RuCoNiSi6 (I4mm) by DFT (PBEsol) => density of states at the Fermi level 0.333 states/eV per atom
B1 lithium chloride by DFT (PBEsol) => volume 16 Å³/atom [experiment: volume 17.00 Å³/atom (diffraction)]
Na2HgI4 (No. 82) by DFT (PBEsol) => volume 42 Å³/atom
Ta2F (Fmmm) by r²SCAN+SOC (remark: doubtful: it includes the strain energy of another functional's geometry) => formation energy -0.9 eV/atom
trigonal tellurium, under biaxial strain of +1% in the (0001) plane by DFT (PBE) => calculated band gap 0.3 eV [experiment: Te (P3121): band gap 0.34 eV (at 10 K, by optical absorption, on a single crystal)]
TiTa5Ru6 (No. 10), under biaxial strain of -2% in the (010) plane by MACE-MPA-0 (machine-learned potential) => volume 16 Å³/atom
defect chalcopyrite HgIn2Te4 by HSE06@PBE => calculated band gap 1.2 eV [experiment: band gap 0.86 eV (defect chalcopyrite (uncertain), 298 K)]
Ge2SbGaTe5 (No. 156), under biaxial strain of +0.5% in the (0001) plane by rev-vdW-DF2 => strain normal to the (0001) plane -0.586 %
zinc metatitanate (No. 12) by MACE-MPA-0 (machine-learned potential) => lowest optical phonon at the zone centre (negative if imaginary) 90.87 cm⁻¹
Hf4C3N (No. 221) by PET-OMat-S (machine-learned potential) => bulk modulus 246 GPa
ordered Ga0.75Al0.25P (No. 115), with the lattice vectors of Ga3AlAs4 by DFT (PBE) => elastic constant C33 85.26 GPa, elastic constant C44 50.06 GPa, Poisson's ratio (Hill average) 0.116, longitudinal speed of sound in a polycrystal 5.589 km/s, transverse speed of sound in a polycrystal 3.684 km/s, elastic Debye temperature 418.1 K
Ga3AlAsSb3 (R3m), -1.5% biaxial strain in the (0001) plane by DFT (PBEsol) => energy relative to the unstrained cell 5.150 meV/atom, mean in-plane stress, positive in tension -2.006 GPa
Fe7PtMnNi5 (No. 99) by DFT (PBEsol) (remark: doubtful) => formation energy 0.0 eV/atom
Sn7Ge (P-43m), -1.5% biaxial strain in the (110) plane by GFN1-xTB (tight binding) => energy relative to the unstrained cell 3.836 meV/atom, mean in-plane stress, positive in tension -1.072 GPa
Y2Fe5Co12 (No. 166) by DFT (PBE) => lattice constant a 8.337 Å, lattice constant c 12.20 Å
NiPd (R-3m), on the lattice of NiCu by DFT (PBEsol) => magnetic moment 0.5 μB/atom
Cd2BiAsSe6 (No. 157) by DFT-LDA => calculated band gap 0.0 eV
InGa2AlO6 (Cm), +2% uniaxial strain along [001] by HSE06@PBE => calculated band gap 3.6 eV
PbSn4Te5 (No. 139), under biaxial strain of +2% in the (100) plane by r2SCAN meta-GGA => lattice constant c 32.66 Å, density 6.482 g/cm³, mean distance to the nearest neighbour 3.214 Å, shortest distance from Te to its first shell of neighbours 3.208 Å, longest distance from Te to its first shell of neighbours 3.327 Å, strain normal to the (100) plane -1.206 %
Al5AsSb4 (P4/mmm) by DFT-LDA (remark: doubtful) => density of states within about 0.2 eV of the Fermi level 0.439 states/eV per atom
PbSnPSb (No. 160) by AM05+SOC => density of states within about 0.2 eV of the Fermi level 0.431 states/eV per atom, mean Fermi velocity 6.941 10⁵ m/s
ordered Ba0.5Ca0.5H2 (No. 31) by r2SCAN meta-GGA => hole mass (harmonic mean over directions) 1.352 m_e
La6ZnInC2 (No. 123) by SevenNet-0 (machine-learned potential) => formation energy -0.3 eV/atom
lanthanum tritelluride, atomically thin sheet by DFT-LDA => density of states within about 0.2 eV of the Fermi level 0.234 states/eV per atom